Computed values

According to PBEsol, K$_2$MnCoF$_6$ (P4/mmm) (+2.4% axial strain in the [100] direction) (remark: not the ground state) has a theoretical E$_g$ of 0.00 eV.
According to PBEsol, CuNi$_4$GaSe$_8$ (F$\bar{4}$3m) (+1.5% biaxial strain in (110), no Poisson relaxation) has a N(E) within ~0.4 eV of E$_F$ of 0.592 states/eV per atom and a strain energy E$_s$ of 4.561 meV per atom.
According to PBE, TiVO4 (Pc) (+2.25% biaxial strain in the (001) plane) has a N(E) within ~0.4 eV of E$_F$ of 0.325 states/eV per atom, a DOS spin polarization near E$_F$ of 89.42 %, a highest spin magnetic moment among all atomic sites of 0.976 Bohr magnetons, a strain energy E$_s$ of 8.329 meV per atom and a mean in-plane normal stress in the tension-positive convention of 5.718 GPa.
According to r2SCAN, HfTa$_3$C$_4$ (Pm$\bar{3}$m) has a softest optical mode frequency at q = 0 (negative if unstable) of 150.5 cm⁻¹.
According to MACE-MPA-0 (machine-learned potential), L11 NiCu (remark: without LO-TO splitting) has a maximum zone-center phonon frequency (no LO-TO splitting) of 259 cm⁻¹.
In the lab, Zn (P63/mmc) shows a volume of 15.21 Å³/atom (diffraction). According to MACE-MPA-0 (machine-learned potential), hcp Zn has a volume of 15.2 Å³/atom.
At the LDA level, V$_2$Ni (Fm$\bar{3}$m) (P = 3 GPa) shows a N(E) within ~0.2 eV of E$_F$ of 1.711 states/eV per atom and an average v$_F$ of 2.602 10⁵ m/s.
At the MACE-MPA-0 (machine-learned potential) level, VNb2TaO8 (P2/m) shows a volume of 12.1 Å³/atom.